Ga$_2$In$_2$AsSb$_3$ [Pm], -3% (100) biaxial strain, out-of-plane dimension fixed
functional: DFT (LDA)
energy difference ΔE with respect to the unstrained lattice: 23.08 meV/atom
direction-averaged in-plane stress σ$_{ip}$ (positive for tension): -4.518 GPa

HgZn$_2$O$_3$ [C2]
functional: DFT (PBE)
average Hg-site bond length (4 nearest neighbors): 2.283 Å

TiIrRu2Si4 [Pm]
functional: DFT (PBEsol)
formation energy from the elements: -0.56 eV atom⁻¹

copper antimony diselenide (CuSbSe$_2$) [P4mm]
functional: r2SCAN+rVV10
remark: doubtful: it includes the strain energy of another functional's geometry
formation energy from the elements: -0.05 eV atom⁻¹
measured: CuSbSe2 (Pnma): formation enthalpy = -98.4 kJ/mol (at 298 K, by electromotive force measurements)